PBE0@PBE gives MgGeO3 [C2/m] a calculated E_g^dir of 5.457 eV. Experimentally, MgGeO3 (Pbca) has an optical gap of 5.68 eV (polycrystal, 295 K, diffuse reflectance).

r2SCAN+rVV10 gives BaPbZr2O6 [Pmm2] a calculated E_g^dir of 4.001 eV.

HSE06 predicts that an isolated sheet of Sn2S2SeTe (remark: doubtful: the step to a band edge, which was taken from another method's bands, may not hold here) has a calculated E_g^dir of 0.395 eV.

PBEsol predicts that BaHfO2S [#123] (at 3 GPa) has a calculated E_g^dir of 2.257 eV.

TASK predicts that GeSi3 [#187] (+0.75% biaxial strain in the (11-20) plane) has a calculated E_g^dir of 1.451 eV.

PBE0@PBE predicts that the barium yttrium indium selenide Ba2YInSe5 [#36] (+1.5% biaxial strain in the (001) plane) has a calculated E_g^dir of 2.621 eV. Measurements on unstrained Ba2YInSe5 (Cmc21) find a band gap of 2.31 eV (powder, diffuse reflectance).

GW (G0W0 from PBE) predicts that LiNbO3-type ZnGeO3 [R3c] (+2% biaxial strain in the (0001) plane) has a calculated E_g^dir of 3.166 eV.

PBE0 gives the magnesium zinc oxide Mg2ZnO3 [#164] a calculated E_g^dir of 4.808 eV.

GW (G0W0 from PBE) predicts that rock-salt SrS [Fm-3m] has a calculated E_g^dir of 4.557 eV. When it is measured, the smallest direct gap is 4.83 eV (NaCl type, single crystal, 2 K, direct gap at X point).

GW (G0W0 from PBE) gives cubic BaTiO3 (remark: doubtful: the step to a band edge, which was taken from another method's bands, may not hold here) a calculated E_g^dir of 3.171 eV. As measured, it has a band gap of 3.41 eV (thermal gap from high-temperature equilibrium conductivity (above 600 C), conductivity minimum vs PO2).

LDA predicts that 2H-WSe2 [#194] has a calculated E_g^dir of 1.618 eV. When it is measured, the smallest direct gap is 1.73 eV (2H).

LDA predicts that Pb2SiSe4 [#14] (+3% uniaxial strain along [001], other dimensions held) has a calculated E_g^dir of 1.739 eV.

vdW-DF-cx predicts that SnSi2O6 [#5] (-2.4% biaxial strain in the (001) plane, other dimensions held) has a calculated E_g^dir of 3.252 eV.

PBE+D3(BJ) gives defect chalcopyrite CdAl2Te4 a calculated E_g^dir of 1.842 eV.

optB88-vdW predicts that AlB5N6 [P-6m2] has a calculated E_g^dir of 2.628 eV.

PBE0@PBE predicts that Hf3Si3N8 [#146] (+3.38% shear strain between [0001] and [1-100]) has a calculated E_g^dir of 4.770 eV.